[r²SCAN] hexagonal La2O3 (P-3m1), +1.5% biaxial strain in the (0001) plane: static dielectric constant ε_0 = 28.3; vs experiment: unstrained La2O3 (P-3m1): static permittivity = 30 (approximate)
[PBEsol] TiSSe, atomically thin sheet: mean 2D Young's modulus = 75.67 N/m
[r²SCAN] LuBa2Cu3O6 (P4/mmm), -2% biaxial strain in the (110) plane: cell length a = 3.806 Å, unit-cell parameter c = 11.69 Å, ρ_calc = 7.222 g/cm³, average nearest-neighbor distance = 2.047 Å, shortest Cu–neighbor distance in the first coordination shell = 1.786 Å, distance from Cu to its farthest first-shell neighbor = 1.911 Å; vs experiment: unstrained LuBa2Cu3O6 (P4/mmm): a = 3.84, c = 11.841 Å (diffraction)
[r²SCAN] VB2O4F (P3_2): largest on-site spin moment = 1.920 Bohr magnetons
[PET-OMAD-S (machine-learned potential)] Cd5ZnS5Se (P2): atomic volume = 24.2 Å³/atom
[HSE06@PBE] NaLiClI (R3m), at 0.5 GPa: theoretical minimum direct band gap = 4.191 eV
[PBEsol] Pr2O3 (P-3m1): atomic volume = 14.5 Å³/atom; vs experiment: Pr2O3 (P321): volume = 15.40 Å³/atom (diffraction)
[r2SCAN+rVV10] beta-TeO3, at 10 GPa: atomic volume = 10.5 Å³/atom; vs experiment: TeO3 (R-3c) at ambient pressure: volume = 11.27 Å³/atom (diffraction)
[PBE] TaVMoSi6 (P2): formation energy per atom = -0.46 eV atom⁻¹
[r²SCAN] fluorite-type GeO2 (remark: doubtful: it includes the strain energy of another functional's geometry): total energy with respect to the P3221 structure = 682.4 meV atom⁻¹
[vdW-DF-cx] ordered Cs0.5Rb0.5Cl (P-3m1): atomic volume = 38.1 Å³/atom
[PET-OMat-S+D3(BJ) (machine-learned potential)] WMo3S6Se2 (P-6m2), +2.25% uniaxial strain along [11-20]: strain energy = 5.195 meV atom⁻¹, applied uniaxial stress (σ > 0 for tension) = 4.002 GPa
[SevenNet-0+D3(BJ) (machine-learned potential)] MgZnF4 (P-421m), +2% biaxial strain in the (001) plane: atomic volume = 11.8 Å³/atom
[SevenNet-l3i5 (machine-learned potential)] Hg2Cd2S3Se (P3m1): atomic volume = 27.6 Å³/atom
[MACE-MPA-0 (machine-learned potential)] LiSr4Mg (I422) (remark: without LO-TO splitting): top zone-centre optical mode = 221 cm^-1
[revTPSS] Mo6GaAs (Pm-3): DOS within ~0.2 eV of E_F = 0.465 states/eV per atom